First-principles data

| Formula | Space group | System | experiment | Method | Remark | Maximum zone-center phonon frequency (no LO-TO splitting) [cm⁻¹] |
|---|---|---|---|---|---|---|
| monoclinic Ag₃VO₄ | - | ε_biax = -2.25% in the (001) plane, all other strains zero | unstrained Ag3VO4 (C2/c): highest zone-centre phonon = 822 cm⁻¹ (powder, 295 K, Raman spectroscopy) | DFT-PBEsol | without LO-TO splitting | 813 |
| BaCuNiSb2 | I-4m2 | - | - | MACE-MPA-0 (machine-learned potential) | without LO-TO splitting | 168 |